{"compound": "rhombohedral KLaNBr", "space_group": "R3m", "method": "PET-OMat-S+D3(BJ) (machine-learned potential)", "G_VRH [GPa]": 20.83, "Young's modulus E in the Hill approximation [GPa]": 54.15, "C11 [GPa]": 82.54, "C12 [GPa]": 40.81, "C13 [GPa]": 23.59, "C33 [GPa]": 69.63}
{"compound": "monoclinic NaCoZr2F11", "space_group": "C2/m", "method": "PBEsol", "mean atomic volume [Å3/atom]": 14.1, "experiment": "volume 13.98 Å³/atom (293 K, diffraction)"}
{"compound": "tetragonal CdHgSe2", "space_group": "P-4m2", "system": "+1% biaxial strain in the (001) plane, other dimensions held", "method": "PBEsol0", "computed Eg (direct) [eV]": 0.303}
{"compound": "monoclinic Mo12Pt2AgAl", "space_group": "P2/m", "system": "-1% biaxial strain in the (010) plane", "method": "PBE", "mean atomic volume [Å3/atom]": 15.5}
{"compound": "Pb3Sn2TiO9", "space_group": "Pm", "method": "PBEsol", "mean atomic volume [Å3/atom]": 13.4}
{"compound": "hexagonal Na2Be3S4", "space_group": "P-6m2", "system": "-1.2% biaxial strain in the (0001) plane", "method": "PBEsol", "energy difference ΔE with respect to the unstrained lattice [meV atom⁻¹]": 3.208, "average in-plane stress (σxx + σyy)/2 (tensile > 0) [GPa]": -2.010}
{"compound": "1T-TiSSe", "space_group": "P3m1", "method": "LDA", "mean atomic volume [Å3/atom]": 18.5}
{"compound": "Co3Ag", "space_group": "Imm2", "method": "MACE-MPA-0 (machine-learned potential)", "lowest zone-center optical phonon frequency (negative if imaginary) [1/cm]": 51.33}
{"compound": "orthorhombic CaZn3S4", "space_group": "Amm2", "method": "PBE", "mean atomic volume [Å3/atom]": 23.8}
{"compound": "tetragonal SrPbTi2O6", "space_group": "P4/mmm", "system": "at 12 GPa", "method": "r²SCAN", "relative volume change [%]": -5.413}
{"compound": "monoclinic W3MoTe8", "space_group": "Pm", "method": "vdW-DF-cx", "formation enthalpy [eV/atom]": -0.10}
{"compound": "Ga3P2As", "space_group": "P3m1", "method": "PBE0", "computed Eg (direct) [eV]": 3.041}
{"compound": "tetragonal Ti2S2Te", "space_group": "I41md", "system": "on the lattice of Ga2S2Te", "method": "WC", "density of states within about 0.2 eV of the Fermi energy [states/eV per atom]": 1.179, "near-EF spin polarization [%]": 20.62, "largest single-site spin moment (m_max) [μB]": 0.436}
{"compound": "tetragonal Zr2Ni", "space_group": "I4/mcm", "method": "PBEsol", "lattice parameter a [angstrom]": 6.423, "unit-cell edge length c [angstrom]": 5.147, "mass per unit volume [g cm⁻³]": 7.543, "avg. NN distance rNN [angstrom]": 2.676, "minimum first-shell coordination distance d_min of Ni [angstrom]": 2.574, "longest center-to-vertex distance in the Ni coordination polyhedron [angstrom]": 2.727, "experiment": "a = 6.509, c = 5.259 Å (303 K, powder XRD), density 7.234 g/cm³ (single crystal, 293 K)"}
{"compound": "Li6ZnO4", "space_group": "P42/nmc", "system": "+1% biaxial strain in the (001) plane", "method": "PET-OMAD-S (machine-learned potential)", "energy difference ΔE with respect to the unstrained lattice [meV atom⁻¹]": 1.107, "average in-plane stress (σxx + σyy)/2 (tensile > 0) [GPa]": 1.977}
{"compound": "tetragonal ZnGeSi2N4", "space_group": "I-4", "method": "PBEsol", "mean atomic volume [Å3/atom]": 11.2}
{"compound": "tetragonal LaZn2InAs", "space_group": "P4/nmm", "method": "PET-OMat-S (machine-learned potential)", "mean atomic volume [Å3/atom]": 22.4}
{"compound": "orthorhombic Re2AlB2", "space_group": "Cmmm", "method": "LDA", "density of states within about 0.2 eV of the Fermi energy [states/eV per atom]": 0.311}
{"compound": "cubic RbAlO2", "space_group": "Fd-3m", "method": "PET-OMAD-S (machine-learned potential)", "mean atomic volume [Å3/atom]": 16.3, "experiment": "volume 15.47 Å³/atom (diffraction)"}
{"compound": "monoclinic Cd2SnZnO4", "space_group": "Pm", "method": "r²SCAN+D3(BJ)", "mean atomic volume [Å3/atom]": 14.7}
{"compound": "bcc Ta", "method": "rev-vdW-DF2", "mean atomic volume [Å3/atom]": 18.0, "experiment": "volume 18.06 Å³/atom (diffraction)"}
{"compound": "rhombohedral LaBi2FeO6", "space_group": "R3", "method": "PBE", "remark": "doubtful", "hole conductivity effective mass (directional harmonic mean) [m₀]": 1.993}
{"compound": "TaPtS4", "space_group": "P2/m", "method": "r²SCAN+D3(BJ)", "average of the 3 shortest interatomic distances from the S site [angstrom]": 2.440}
{"compound": "MgAg2In", "space_group": "Fm-3m", "system": "on the lattice of MgAg2Cd", "method": "PBE", "density of states within about 0.2 eV of the Fermi energy [states/eV per atom]": 0.205, "avg. Fermi velocity vF [10⁵ m/s]": 14.13}